| Crystal | Symmetry | Case | measured | Method | Remark | Result |
|---|---|---|---|---|---|---|
| ScYN2 | P3m1 | - | - | DFT (PBEsol) | - | elastic Debye temperature 457.4 K |
| Zn6S5Te | P3m1 | - | - | PET-OMat-S (machine-learned potential) | without LO-TO splitting | top optical phonon 328 cm-1 |
| Sr₂Cu₃O₄Br₂ | I4/mmm, no. 139 | -0.5% [001] uniaxial strain | - | r2SCAN meta-GGA | - | density of states within about 0.4 eV of the Fermi level 0.179 states/eV per atom; spin polarisation near the Fermi level 14.74 %; largest spin moment on one atom 0.624 μB |
| PbAl₂SnO₆ | I-42m, no. 121 | - | - | LAK | - | calculated smallest direct gap 1.900 eV |
| Nb5Al2C3 | R-3m | - | - | DFT (PBE) | - | volume 14.0 Å³/atom |
| ReB | Cmcm, no. 63 | - | - | PET-OMAD-S (machine-learned potential) | - | volume 10.0 Å³/atom |
| Sc₃V₃Tl₂C₂ | P-4m2, no. 115 | ε_biax = -0.5% in the (110) plane | - | PET-OMat-S (machine-learned potential) | - | energy relative to the unstrained cell 0.584 meV/atom; mean in-plane stress, positive in tension -1.173 GPa |
| InBiO₂ | P4mm, no. 99 | - | - | DFT (PBE) | - | calculated smallest direct gap 0.329 eV |
| NbWO₄ | Cmmm, no. 65 | - | - | revPBE | - | density of states within about 0.2 eV of the Fermi level 0.490 states/eV per atom |
| InGa₂Al₃N₆ | Cm, no. 8 | - | - | DFT (PBEsol) | - | energy of formation -0.93 eV/atom |
| CdHgZnTe3 | P3m1 | -3.6% biaxial strain in the (0001) plane | - | PET-MAD-S 1.6 (machine-learned potential) | - | energy relative to the unstrained cell 20.63 meV/atom; mean in-plane stress, positive in tension -2.886 GPa |
| Fe₃Co₂Ni | P-3m1, no. 164 | - | - | PET-OMat-S (machine-learned potential) | - | lowest optical phonon at the zone centre (negative if imaginary) 100.0 cm⁻¹ |
| MnFeCoNi | P2/m, no. 10 | ε_biax = -2.25% in the (001) plane | - | MACE-MPA-0 (machine-learned potential) | - | energy relative to the unstrained cell 12.31 meV/atom; mean in-plane stress, positive in tension -8.528 GPa |
| Li₄Au₂CdSn | R3m, no. 160 | - | - | DFT (PBEsol) | - | volume 16.5 Å³/atom |
| bismuthyl fluoride | R-3m, no. 166 | ε_biax = -3.6% in the (0001) plane | unstrained BiOF (P4/nmm): band gap 3.4 eV | DFT-LDA | - | calculated band gap 2.79 eV |
| VGe₂Sb | R3m, no. 160 | ε_biax = -0.8% in the (0001) plane | - | DFT (PBEsol) | - | density of states within about 0.2 eV of the Fermi level 0.754 states/eV per atom; mean Fermi velocity 2.540 10⁵ m/s; energy relative to the unstrained cell 1.095 meV/atom; mean in-plane stress, positive in tension -0.987 GPa |
| cadmium monosulfide | P6₃mc, no. 186 | at a pressure of 1.5 GPa | CdS (F-43m) at ambient pressure: volume 24.81 Å³/atom (diffraction) | Stillinger-Weber (force field) | - | volume 24.2 Å³/atom |
| In2ScAlN4 | Pm | - | - | DFT (PBEsol) | - | mean distance from the Sc site to its 4 nearest neighbours 2.095 Å |
| ZrMo₃Te₈ | Pm, no. 6 | - | - | DFT (PBE) | - | density of states within about 0.4 eV of the Fermi level 0.526 states/eV per atom |
| Hg₃Sb₂ | Pn-3m, no. 224 | - | - | AM05 | doubtful: it includes the strain energy of another functional's geometry | energy of formation 0.20 eV/atom |
| YTiO₃ | Pm-3m, no. 221 | - | YTiO3 (Pnma): volume 11.55 Å³/atom (293 K, diffraction) | DFT (PBEsol) | - | volume 11.3 Å³/atom |
| In₃GaTe₂Se₂ | P3m1, no. 156 | -1.5% [1-100] uniaxial strain | - | r2SCAN+rVV10 | - | volume 31.0 Å³/atom |
| SnMgS₂ | P4mm, no. 99 | at a pressure of 4 GPa | - | rev-vdW-DF2 | - | volume 21.4 Å³/atom |
| WMoS₂Se₂ | P-6m2, no. 187 | +1% equibiaxial strain in (0001), other strain components zero | - | PET-OMAD-S+D3(BJ) (machine-learned potential) | - | energy relative to the unstrained cell 3.068 meV/atom; mean in-plane stress, positive in tension 2.744 GPa |
| forsterite (dimagnesium silicate) | - | uniaxially strained by +1.5% along [100], zero transverse strain | - | r2SCAN meta-GGA | - | mean electron mass 0.42 m_e |
| TiMoSe₂Te₂ | P-6m2, no. 187 | keeping the WMoSe₂Te₂ lattice | - | PBE+rVV10L | - | density of states within about 0.2 eV of the Fermi level 0.540 states/eV per atom |
| CoCu2Al | R-3m | - | - | EAM (force field) | - | bulk modulus 85 GPa |
| InGaAl₄As₆ | P3m1, no. 156 | - | - | GFN1-xTB (tight binding) | without LO-TO splitting | top optical phonon 368 cm-1 |
| carborundum | P-6m2, no. 187 | relaxed from P-6m2 | SiC (phase not stated): formation enthalpy -15 kcal/mol (298 K) | PET-OMat-S (machine-learned potential) | doubtful: it includes the strain energy of another functional's geometry | energy of formation 0.23 eV/atom |
| Ba3B2P4 | P212121 | - | - | DFT (PBEsol) | - | hole mass (harmonic mean over directions) 1.855 m_e |
| Sc2GaAlO6 | P-6m2 | -1.5% uniaxial strain along [1-100] | - | B3LYP | - | calculated band gap 5.37 eV |
| LaRu₃Si₂ | P6/mmm, no. 191 | - | - | DFT (PBE) | without LO-TO splitting | top optical phonon 410 cm-1 |